Simulation summary

r2SCAN+rVV10 run on tetragonal Y3SiTe2 in I4/mmm, #139, (001) face finished: E_vac − E_F = 3.26 eV
DFT (r2SCAN) run on hexagonal In4Ni7Ge3 in P6/m, #175 finished: theoretical band gap E_g = 0.00 eV
DFT (r2SCAN) run on trigonal SnAl2Si2O8 in P-3, #147 finished: weighted surface energy γ̄ (Wulff shape) = 0.50 J/m2, Wulff area ratio A_{hkl}/A_total for the dominant form = 57 %, flatness of the Wulff construction = 3.13, elongation of the equilibrium crystal habit = 1, energy of formation for a particle 5 nanometres in size = -2.754 eV/atom
hybrid DFT (HSE06) run on Ga2AsP in Pmc21 finished: theoretical lowest direct bandgap = 1.77 eV, theoretical band gap in the presence of spin-orbit coupling = 1.71 eV [measured: Ga2AsP (alloy, F-43m): band gap 2.0 eV (300 K); GaP0.5As0.5 (alloy, F-43m): smallest direct gap 2.04 eV (polycrystal, 1e+17 carriers per cm³, 300 K, electroreflectance)]
r2SCAN+rVV10 run on monoclinic Bi4Se5S in C2/m, #12 finished: compression modulus = 34 GPa
DFT (r2SCAN) run on orthorhombic BaSiTeSe2 in Pnma, #62 finished: compression modulus = 32 GPa
r2SCAN+rVV10 run on SnNb6S14 in R3 finished: E_form = -1.06 eV/atom
r2SCAN+U run on triclinic Cu3VO4 (copper(I) vanadate) in P-1, #2 finished: G = 38 GPa, E-modulus = 103 GPa